Computed values

Compound & Symmetry & System & Functional & Result & expt. \\
\hline
tetragonal barium manganese germanide BaMnGe & P4/nmm & - & PBE & net spin moment 0.00 Bohr magnetons per atom & - \\
yavapaiite-type BaMoP2O8 & - & - & r2SCAN+U & transport spin polarization for the optimal current direction 0.0 %; maximal altermagnetic spin-splitting energy 0.00 eV; average AM spin splitting 0.000 eV & - \\
2H-NbS2 & - & - & r2SCAN & net spin moment 0.00 Bohr magnetons per atom & - \\
orthorhombic HgC2O2N2 & Cmce & - & r2SCAN & calculated band gap E_g 3.98 eV & optical gap 4.4 eV (optical measurement) \\
tetragonal silver telluride Ag6Te & P4/mmm & - & r2SCAN+rVV10 & net spin moment 0.00 Bohr magnetons per atom & - \\
tetragonal uranium cobalt phosphide UCoP2 & P4/nmm & - & r2SCAN & volumetric mass density 9.26 g/cm^3; energy relative to competing phases 75 meV per atom; cohesive energy per atom 5.12 eV atom⁻¹; total DOS at the Fermi energy 0.60 per eV per atom & - \\
Zr4SiTe2 & I4/mcm & - & PBE & atomic volume 22.4 Å^3/atom & - \\
rhombohedral Zr2CCl2 & R-3m & - & HSE06 & calculated band gap E_g 0.00 eV & - \\
monoclinic sodium osmium tantalum oxide Na2OsTaO6 & P21/c & - & r2SCAN & formation energy from the elements -2.17 eV atom⁻¹ & - \\
LiTlO2 & R-3m & - & r2SCAN & net spin moment 0.00 Bohr magnetons per atom & - \\
monoclinic rubidium lutetium hafnium oxide RbLuHfO4 & P2/c & - & HSE06 & net spin moment 0.00 Bohr magnetons per atom & - \\
tetragonal Zr-Mn-Al compound ZrMnAl2 & P4/mmm & - & r2SCAN & net spin moment 0.00 Bohr magnetons per atom & - \\
MoO2Cl2 & Fmm2 & - & PBE & calculated min. direct gap 2.65 eV & - \\
orthorhombic hafnium oxide HfO2 & Pmn21 & - & HSE06 & calculated min. direct gap 5.75 eV & HfO2 (monoclinic, P21/c): smallest direct gap 5.61 eV (powder, 300 K, diffuse reflectance) \\
cubic rubidium nickel chloride Rb2NiCl6 & Fm-3m & - & r2SCAN+rVV10 & atomic volume 25.1 Å^3/atom & - \\
tetragonal rubidium zinc phosphide RbZn4P3 & P4/mmm & - & r2SCANh & net spin moment 0.00 Bohr magnetons per atom & - \\
hexagonal Li-Sc-Mg-Ga compound LiSc3Mg3Ga2 & P-62m & - & PBE & atomic volume 20.4 Å^3/atom & - \\
cubic yttrium palladium antimonide YPd2Sb & Fm-3m & (110)-oriented surface & r2SCAN+rVV10 & WF 3.54 eV & - \\
orthorhombic nickel oxide Ni19O21 & Immm & - & r2SCAN+U & atomic volume 9.4 Å^3/atom & - \\
Cs3AuSe & R3c & - & r2SCAN+rVV10 & formation energy from the elements -0.78 eV atom⁻¹ & - \\
monoclinic (H3O)Cl3·H2O & P21/m & - & r2SCAN+D4 & formation energy from the elements -0.82 eV atom⁻¹ & - \\
rhombohedral cerium yttrium sulfide CeYS2 & R-3m & - & PBE & formation energy from the elements -2.06 eV atom⁻¹ & - \\
Zr6SiBi2 & P-62m & - & PBE & net spin moment 0.00 Bohr magnetons per atom & - \\
monoclinic GeAs2Te4 & C2/m & - & HSE06 & calculated band gap E_g 0.52 eV & - \\